Cd3Zn3S4Se2 (space group P3m1) was studied in N12-SX, where its cell volume per atom equals 24 Å^3/atom.
CdZn5S4Te2 (space group P3m1) was studied in SevenNet-0 (machine-learned potential), where its cell volume per atom equals 24 Å^3/atom.
Within vdW-DF3-opt2, LiCuInAlSe4 (space group I-4) is found to have a cell volume per atom of 24 Å^3/atom.
Within SevenNet-0 (machine-learned potential), NbCo5 (space group Cmmm) (remark: doubtful: it relaxed to a cell whose proportions differ from the given one's by over 8%) is found to have a cell volume per atom of 12 Å^3/atom.
Within PBEsol, Fe3Si (space group I4/mmm) is found to have a cell volume per atom of 11 Å^3/atom. Measurements on Fe3Si (Fm-3m) find a volume of 11.24 Å³/atom (diffraction).
Sc2Nb2SnGe (space group Imma) was studied in PET-OMAD-S (machine-learned potential), where its cell volume per atom equals 20 Å^3/atom.
CuSnBi (space group P63mc) was studied in vdW-DF3-opt2, where its cell volume per atom equals 25 Å^3/atom.
CuIn2AsSe2 (space group I-4m2) was studied in LDA, where its cell volume per atom equals 25 Å^3/atom.